formula; space group; case; method; volume [Å³/atom]; experiment
Sb₈Se₃; R-3m; -; r2SCAN+D4; 29; -
ordered CdGe₀.₅Si₀.₅P₂; I-4; -; r²SCAN; 22; -
InCo₂Y₂; Immm; -; r²SCAN; 21; -
perovskite TiYO₃; -; -; HSE06; 12; volume 11.55 Å³/atom (293 K, diffraction)
WCd₃Hg₈Te₁₂; P1; -; r2SCAN+rVV10; 35; -
VCo₂Si; Fm-3m; -; r²SCAN; 11; -
Cs16Ag8Sc7InBr48; Fm-3m; -; HSEsol; 32; -
LiCdBi; Pnma; no spin; r2SCAN+rVV10; 25; -
MnSi2; P4/mmm; -; r²SCAN; 13; -
ZnAgCa₂; P4/mmm; -; r2SCAN+rVV10; 24; -
ScTi2Co3; P4/mmm; -; r²SCAN; 14; -
AlNi₆La₁₂; Im-3; -; r²SCAN; 28; -
BiNd₃O₆; Ia-3; -; r²SCAN; 17; -
Sc₃CsTe₄; P6₃/mmc; -; r2SCAN+rVV10; 30; -
tetragonal SrSnO3; I4/mcm; -; r²SCAN; 13; SrSnO3 (Pnma): volume 13.13 Å³/atom (diffraction)
beta-PbO₂; P4₂/mnm; -; r²SCAN; 14; volume 13.88 Å³/atom (diffraction)
HfYAs₂; R-3m; -; r²SCAN; 22; -
IrTcHf₂; Fm-3m; -; r²SCAN; 17; -
Cd₂CaSb₂; P-3m1; -; HSE06; 29; volume 28.44 Å³/atom (diffraction)
Sn₈Cd₃Be₄WP₁₆; I-4; -; r²SCAN; 22; -
PtBaAs₂; Cmcm; -; r²SCAN; 24; -
SnAu₄P₁₀; R3m; -; r²SCAN; 20; -
Mg16Cd7SnTe8Se16; Pm; -; HSEsol; 29; -
TaAgK₂S₄; Fddd; -; r2SCAN+rVV10; 27; volume 27.69 Å³/atom (diffraction)
ordered BeCdSi₂As₃.₈₇₅P₀.₁₂₅; P1; -; r2SCANh; 21; -
cryolite-type NiNa₃F₆; -; -; r2SCAN+rVV10; 12; volume 12.11 Å³/atom (diffraction)
Cu₂RbSe₂; I4/mmm; -; r2SCAN+rVV10; 22; -
Ta3C; Cmmm; -; r²SCAN; 15; -
Mo₃Ba₆SeO₁₈; R3; -; HSE06; 15; -
Cd₂OSe; I-42d; -; r²SCAN; 22; -
TaSe₄; C2/c; -; r2SCAN+rVV10; 24; -
rock-salt HoTe; -; spin-paired calculation; r2SCAN+rVV10; 28; HoTe (Fm-3m): volume 27.67 Å³/atom (diffraction)